compound & space group & method & volume [Å³/atom] & lab value \\
\hline
Gd2Pd2O7 & P21, No. 4 & r²SCAN & 12 & - \\
α-AgVO3 & - & r2SCAN+rVV10 & 14 & volume 14.08 Å³/atom (diffraction) \\
WCl2F2 & Immm, No. 71 & r2SCAN+rVV10 & 18 & - \\
PdPtCu & P3m1, No. 156 & r²SCAN & 14 & - \\
RbNa2Al4Ti6N13 & P-3m1, No. 164 & r²SCAN & 11 & - \\
ordered Ba0.5Sr0.5MnO3 & P31m, No. 157 & r²SCAN & 13 & - \\
Sm3Hf(HO2)(SeO4)4(OH)4·3H2O & P1, No. 1 & r2SCAN+rVV10 & 11 & - \\
Ti4Ir7Ge6 & Im-3m, No. 229 & r²SCAN & 15 & - \\
CaFe6Al6 & Immm, No. 71 & r²SCAN & 14 & - \\
CsTa9GaTe4 & P4/mmm & r²SCAN & 24 & - \\
Cd14SnSe16 & Pma2, No. 28 & r2SCAN+rVV10 & 28 & - \\
Cu15In8Al8RhS32 & P2 & r2SCANh & 20 & - \\
Ce6SiO12 & R-3, No. 148 & r²SCAN & 14 & - \\
HfW2O8 & P-31c, No. 163 & r2SCAN+rVV10 & 15 & - \\
ordered Hg0.45Cd0.55Te0.2S0.8 & P-4, No. 81 & r2SCAN+rVV10 & 27 & - \\
Mg7FeO8 & Fm-3m & r2SCAN+U & 9 & - \\